DFT results

Within MS0, CdZnSeTe [I2_12_12_1] (at p = 2 GPa) is found to have a calculated minimum direct band gap of 1.063 eV.
Within HSE06, GeSi7 [Cm] (using the SnSi7 cell parameters) is found to have a calculated minimum direct band gap of 1.556 eV.
ellisite (Tl3AsS3) [R3m] (using the Tl3SbS3 cell parameters) was studied in PBE0, where its calculated minimum direct band gap equals 2.572 eV.
In the lab, unstrained RuSi (P213) shows a band gap of 0.31 eV (activated resistivity). Within HISS, B20 RuSi (uniaxially strained by -1.5% along [001]) is found to have a calculated minimum direct band gap of 1.191 eV, a strain-induced change in total energy of 2.460 meV atom⁻¹ and a σ (uniaxial, tension positive) of -4.288 GPa.
Within PBEsol0, Sr2AuAs [R3m] is found to have a calculated minimum direct band gap of 1.497 eV.
Ca2MgS3 [P-3m1] was studied in LDA, where its calculated minimum direct band gap equals 3.115 eV.
Within HSE06, Cu2InBSe4 [I-4] is found to have a calculated minimum direct band gap of 1.770 eV and a reciprocal of the direction-averaged inverse hole effective mass of 0.358 mₑ.
Mg4STe3 [Cm] (+2% equibiaxial strain in (001), other strain components zero) was studied in HSE06, where its calculated minimum direct band gap equals 2.630 eV.
Al3As2Sb [Imm2] ((010) in-plane biaxial strain of +4.5%) was studied in HSE06, where its calculated minimum direct band gap equals 1.490 eV.
In the lab, unstrained MgCl2 (R-3m) shows a band gap of 9.2 eV. Within SOGGA11-X, chloromagnesite (MgCl2) (+5.4% shear, axes [1-100] and [11-20]) is found to have a calculated minimum direct band gap of 8.850 eV.
Within HSE06, SrSnV2O8 [P-3m1] ((11-20) in-plane biaxial strain of -1.5%) is found to have a calculated minimum direct band gap of 4.995 eV.
SiBr4 [I-42m] (at p = 2 GPa) was studied in GW (G0W0 from PBEsol), where its calculated minimum direct band gap equals 6.623 eV.